{"formula": "YbSi", "sg": "Cmcm", "case": "+1.6% uniaxial strain along [100], other dimensions held", "xc": "PBEsol", "remark": "without LO-TO splitting", "top zone-centre optical mode [1/cm]": 392}
{"formula": "Be₄CdSe₅", "sg": "I4̄m2", "xc": "PBEsol", "E_form [eV atom⁻¹]": -0.71}
{"formula": "Fe3C2Ge", "sg": "P63/mmc", "xc": "PBE", "electronic density of states near the Fermi level (within about 0.4 eV) [states/eV per atom]": 0.744, "DOS spin polarization near EF [%]": -34.16, "largest local spin magnetic moment μ_spin [μ_B]": 1.345}
{"formula": "WMoN₂", "sg": "P6̄m2", "case": "same cell size and shape as CrWN₂", "xc": "PBEsol", "avg. NN distance rNN [Å]": 2.098, "Mo-site bond length averaged over the 6 nearest neighbours [Å]": 2.113}
{"formula": "L12 Zn₃Ti", "sg": "Pm3̄m", "xc": "PBE", "bulk modulus [GPa]": 100}
{"formula": "GaSe", "case": "ultrathin sheet", "xc": "HSE06@PBE", "theoretical Eg^dir [eV]": 3.053}
{"formula": "Th5Sn3", "sg": "P63/mcm", "xc": "PBEsol", "volume [Å³/atom]": 29.9, "lab value": "volume = 30.53 Å³/atom (diffraction)"}
{"formula": "Sn2GeSi", "sg": "Pmm2", "xc": "PET-MAD-S 1.6 (machine-learned potential)", "remark": "without LO-TO splitting", "top zone-centre optical mode [1/cm]": 338}